First-principles data

According to HSE06+D3, ordered BCl1.5I1.5 [Pm, monoclinic] (at 3 GPa) (remark: without LO-TO splitting) has a maximum zone-center phonon frequency (no LO-TO splitting) of 944 cm-1.
According to MACE-MPA-0 (machine-learned potential), ScAlO3 [R-3c] (remark: without LO-TO splitting) has a maximum zone-center phonon frequency (no LO-TO splitting) of 732 cm-1.
According to r2SCAN meta-GGA, AgIn4LaS8 [R3m, rhombohedral] (remark: without LO-TO splitting) has a maximum zone-center phonon frequency (no LO-TO splitting) of 340 cm-1.
As measured, unstrained AgInTe2 (I-42d) has a highest zone-centre phonon of 168 cm⁻¹ (far-infrared reflectivity). According to HSE06 hybrid DFT, chalcopyrite silver indium ditelluride (+2.25% uniaxial strain along [110]) (remark: without LO-TO splitting) has a maximum zone-center phonon frequency (no LO-TO splitting) of 165 cm-1.